Calculated properties

Q: What does optB88-vdW give for PbPtF$_{6}$ in R$\bar{3}$?
A: The volume per atom is 15.7 A^3/atom.

Q: What does PBEsol give for Al$_{2}$AuAgO$_{4}$ in P$\bar{6}$m2 (2.5 GPa)?
A: The volume per atom is 10.9 A^3/atom.

Task: estimate the MACE-MPA-0 (machine-learned potential) result for Ca$_{4}$AsSbO in I4mm (-0.8% isotropic strain within the (100) plane).
Answer: volume per atom 24.7 A^3/atom

Q: What does SevenNet-l3i5 (machine-learned potential) give for Na$_{2}$KPOS$_{3}$ in Cm?
A: The volume per atom is 22.8 A^3/atom.

Task: estimate the HSE06 result for tetragonal InAgSe$_{2}$ (uniaxial [110] strain of -4.5%).
Answer: volume per atom 27.9 A^3/atom
Experimentally, unstrained InAgSe2 (I-42d) has a volume of 27.00 Å³/atom (diffraction).

Task: estimate the PBEsol result for NaCdIrH6 in F-43m.
Answer: volume per atom 9.1 A^3/atom

Q: What does r2SCAN give for tetragonal NbYO$_{4}$?
A: The volume per atom is 12.4 A^3/atom.
Measurements on NbYO4 (C2/c) find a volume of 12.36 Å³/atom (diffraction).

Task: estimate the PBEsol result for ordered PtSi$_{0.75}$Ge$_{0.25}$ in Pm.
Answer: volume per atom 15.2 A^3/atom

Q: What does r2SCAN give for GaCu$_{2}$Mg in P4/mmm?
A: The volume per atom is 13.9 A^3/atom.

Q: What does PET-MAD-S 1.6 (machine-learned potential) give for RbFr$_{2}$H$_{3}$ in I4/mmm?
A: The volume per atom is 31.7 A^3/atom.

Task: estimate the SevenNet-0 (machine-learned potential) result for CdBaSr$_{2}$ in P4mm.
Answer: volume per atom 46.4 A^3/atom

Task: estimate the PBEsol result for Zn$_{2}$BeSTe$_{2}$ in P6$_{3}$mc (-1.5% isotropic strain within the (11$\bar{2}$0) plane).
Answer: volume per atom 22.6 A^3/atom